half-Heusler zirconium nickel stannide (space group F-43m, No. 216) ((001) biaxial strain, ε = +2%) was studied in LDA (remark: without LO-TO splitting), where its highest-frequency Γ mode without LO–TO splitting equals 224 cm⁻¹.
GaAs (space group P63mc) (on the lattice of InAs) was studied in r2SCAN+D3(BJ)-ATM (remark: without LO-TO splitting), where its highest-frequency Γ mode without LO–TO splitting equals 202 cm⁻¹. Measurements on unstrained GaAs (F-43m) find a highest zone-centre phonon of 268.2 cm⁻¹ (far-infrared ellipsometry).
Within MACE-MPA-0 (machine-learned potential), HgMnS2 (space group P3m1, No. 156) (remark: not the ground state; without LO-TO splitting) is found to have a highest-frequency Γ mode without LO–TO splitting of 279 cm⁻¹.
MgCdSn2O6 (space group R3, No. 146) (at p = 16 GPa) was studied in PBE (remark: without LO-TO splitting), where its highest-frequency Γ mode without LO–TO splitting equals 675 cm⁻¹.
cuprite (dicopper oxide) (uniaxial [110] strain of +1.5%) was studied in MACE-MPA-0 (machine-learned potential) (remark: without LO-TO splitting), where its highest-frequency Γ mode without LO–TO splitting equals 597 cm⁻¹. In experiments on unstrained Cu2O (Pn-3m), the highest zone-centre phonon is 79 meV, or 637 cm⁻¹ (Γ4- (Γ15-) mode).
Within PET-OMAD-S (machine-learned potential), rh-indium sesquioxide (remark: without LO-TO splitting) is found to have a highest-frequency Γ mode without LO–TO splitting of 585 cm⁻¹. Experiment gives it a highest zone-centre phonon of 590.3 cm⁻¹ (powder, room-temperature Raman scattering).
Within MACE-MPA-0 (machine-learned potential), α-Ti (space group P63/mmc) (+1% biaxial strain in the (0001) plane, other dimensions held) (remark: without LO-TO splitting) is found to have a highest-frequency Γ mode without LO–TO splitting of 109 cm⁻¹.
CsNSe (space group Amm2, No. 38) was studied in PBEsol (remark: without LO-TO splitting), where its highest-frequency Γ mode without LO–TO splitting equals 858 cm⁻¹.
InGaAlSb3 (space group P3m1, No. 156) (uniaxial [11-20] strain of +3.6%) was studied in MACE-MPA-0 (machine-learned potential) (remark: without LO-TO splitting), where its highest-frequency Γ mode without LO–TO splitting equals 283 cm⁻¹.
Within PBE, Mg2Si (space group Fm-3m) (on the lattice of Mg2Ge) (remark: without LO-TO splitting) is found to have a highest-frequency Γ mode without LO–TO splitting of 259 cm⁻¹. Measurements on unstrained Mg2Si (Fm-3m) find a highest zone-centre phonon of 267 cm⁻¹ (at 300 K).
Within PET-MAD-S 1.6 (machine-learned potential), W2Ta2Ge3Si5 (space group Pm, No. 6) (remark: without LO-TO splitting) is found to have a highest-frequency Γ mode without LO–TO splitting of 371 cm⁻¹.
Within MACE-MPA-0 (machine-learned potential), SnSiSe4 (space group C2, No. 5) (remark: without LO-TO splitting) is found to have a highest-frequency Γ mode without LO–TO splitting of 377 cm⁻¹.